DFT results

Measurements on Fe0.25Co0.25Ni0.25Pd0.25 (alloy, Fm-3m) find a saturation moment per atom of 1.458 μB (50 K, isothermal magnetization curve). PBEsol gives FeCoPdNi in Pmmm a magnetic moment of 1.37 μB per atom. r²SCAN predicts that MoCoNi in P3m1 (remark: doubtful) has a magnetic moment of 0.66 μB per atom. PBE+U gives CuZnFeF6 in P4_2nm a magnetic moment of 0.56 μB per atom. PW91 gives La2MnCoSi2 in P-4m2 (+2% biaxial strain in the (001) plane, other dimensions held) a magnetic moment of 0.15 μB per atom. PBEsol gives Mn3Cu3ZnAl5 in P4mm (+1.6% uniaxial strain along [100], other dimensions held) a magnetic moment of 0.54 μB per atom. LDA predicts that MnFeSe2 in P-4m2 has a magnetic moment of 0.40 μB per atom. LDA gives a two-dimensional crystal of VWTe4 a magnetic moment of 0.00 μB per atom. r²SCAN+rVV10 predicts that VSnS2Se2 in P3m1 (+1.6% biaxial strain in the (0001) plane) has a magnetic moment of 0.17 μB per atom. r²SCAN predicts that Mn6ZnGeC2 in P4/mmm (+0.5% uniaxial strain along [001]) has a magnetic moment of 1.26 μB per atom. PBE gives Hf10CoSb5 in I422 a magnetic moment of 0.05 μB per atom. LDA predicts that FeS in R-3m has a magnetic moment of 0.00 μB per atom. PBEsol gives Cr6RuPdN2 in P4/mmm a magnetic moment of 0.40 μB per atom. PBEsol gives Cr2SbTe in P-6m2 (+2.4% biaxial strain in the (0001) plane) a magnetic moment of 1.54 μB per atom. HSEsol gives KNaCr2Se4 in C2/m (spins alternating (100) planes) a magnetic moment of 0.00 μB per atom. PBEsol gives TaMnC in I-4m2 (remark: not the ground state) a magnetic moment of 0.65 μB per atom. LDA predicts that ThFe2 in Fd-3m (at 12 GPa) has a magnetic moment of 0.81 μB per atom. PBE+U predicts that KV4Ni3O12 in R-3 has a magnetic moment of 0.15 μB per atom. PBE gives MoCo3Ge4 in R3 a magnetic moment of 0.19 μB per atom. PBEsol predicts that TaNbCo4 in R-3m (-3% uniaxial strain along [1-100]) (remark: doubtful) has a magnetic moment of 0.05 μB per atom. revTPSS predicts that Mn2Co3Ni3 in P-4m2 has a magnetic moment of 1.47 μB per atom. PBE gives gamma-dicobalt silicate (+3% biaxial strain in the (001) plane) a magnetic moment of 0.86 μB per atom. PBE+U predicts that LiSnVF6 in P312 has a magnetic moment of 0.22 μB per atom. optB88-vdW predicts that MnCoNi6 in P4/mmm (-0.8% biaxial strain in the (001) plane) has a magnetic moment of 1.08 μB per atom. PBE predicts that NbTiO4 in Pc has a magnetic moment of 0.16 μB per atom. PBE gives Sr2Fe2O5 in P4/mmm a magnetic moment of 0.82 μB per atom. PBE gives hexagonal FeSe in P63/mmc (-0.75% biaxial strain in the (0001) plane) a magnetic moment of 1.13 μB per atom. PBEsol gives CoTi2O4 in Fd-3m (on the lattice of CoCr2O4) a magnetic moment of 0.21 μB per atom. optB86b-vdW predicts that a two-dimensional crystal of VFeCl6 has a magnetic moment of 0.38 μB per atom. PBE+U gives barium monoferrite (BaFe2S4) in I4/m a magnetic moment of 0.00 μB per atom. PBE predicts that TiCrNi2C2 in P-62m has a magnetic moment of 0.16 μB per atom. PBE predicts that Fe5CoS6 in P-3m1 (on the lattice of Fe5CoSe6) has a magnetic moment of 1.42 μB per atom. PBEsol predicts that KVOTe in Pmm2 has a magnetic moment of 0.59 μB per atom.